Simulation summary

| crystal | symmetry | system | functional | calculated band gap [eV] | measured |
|---|---|---|---|---|---|
| ZrTi4Se10 | P-3m1 | - | HSE06+D3(BJ) | 0.00 | - |
| Al$_{3}$B$_{2}$P$_{5}$ | No. 119 | - | B1WC | 1.44 | - |
| Sc$_{4}$SiGeO$_{10}$ | No. 119 | +1.5% shear strain between [110] and [001] | MGGAC | 3.65 | - |
| ZrSnSe2S2 | P-4 | at 6 GPa | rSCAN | 1.07 | - |
| B$_{2}$AsBi | No. 160 | on the lattice of B2AsSb | PBEsol | 0.00 | - |
| Ca$_{2}$MoO$_{5}$ | No. 5 | -0.75% biaxial strain in the (001) plane | HSE06 | 4.54 | - |
| In$_{4}$Pd$_{6}$SnPb | No. 12 | -0.5% biaxial strain in the (100) plane | HSE06 | 0.00 | - |
| Mg$_{2}$AlTaO$_{6}$ | No. 146 | on the lattice of Mg2ScTaO6 | PBEsol | 4.18 | - |
| La$_{2}$Si$_{2}$O$_{7}$ (lanthanum disilicate) | No. 12 | on the lattice of Gd2Si2O7 | HSE12 | 7.01 | - |
| Cs6RbKAg4P4 | Cm | - | PBEsol | 0.92 | - |
| Bi$_{3}$SbS$_{3}$ | No. 11 | +1% biaxial strain in the (100) plane | LDA | 0.58 | - |
| MgGeO3 | P21/m | at 2 GPa | DD-RSH-CAM | 7.40 | MgGeO3 (Pbca) at ambient pressure: optical gap 5.68 eV (polycrystal, 295 K, diffuse reflectance) |
| S (sulfur) | No. 14 | at 2 GPa | AK13 | 2.67 | S (orthorhombic, Fddd) at ambient pressure: band gap 2.6 eV |
| ZrTeClI | No. 160 | - | HISS | 1.52 | - |
| AgZnNbO$_{4}$ | No. 82 | - | AM05 | 2.11 | - |
| Ag$_{2}$CdSnSe$_{3}$Te | No. 8 | - | HSE12 | 0.99 | - |